VNb₃S₄Se₄ [P3̄m1], +2% biaxial strain parallel to (0001)
functional: PBE+D3(BJ)
volume: 19.5 Å³ per atom

MgZn3O4 [P3m1], +1% biaxial strain in the (0001) plane
functional: r²SCAN
calculated band gap: 1.67 eV
observed: Mg0.25Zn0.75O (alloy, wurtzite, P63mc): band gap 3.8 eV (film, 300 K, optical absorption)

Sn2Ge3SSe4 [Cm], -0.5% biaxial strain in the (001) plane
functional: PBEsol
energy relative to the unstrained cell: 0.510 meV/atom
mean in-plane stress, positive in tension: -0.625 GPa

TiNbO4 [Cmmm]
functional: PBE
lattice constant a: 6.683 Å
lattice constant b: 6.822 Å
lattice constant c: 2.987 Å
density: 4.994 g/cm³
mean distance to the nearest neighbour: 2.005 Å
shortest distance from O to its first shell of neighbours: 1.990 Å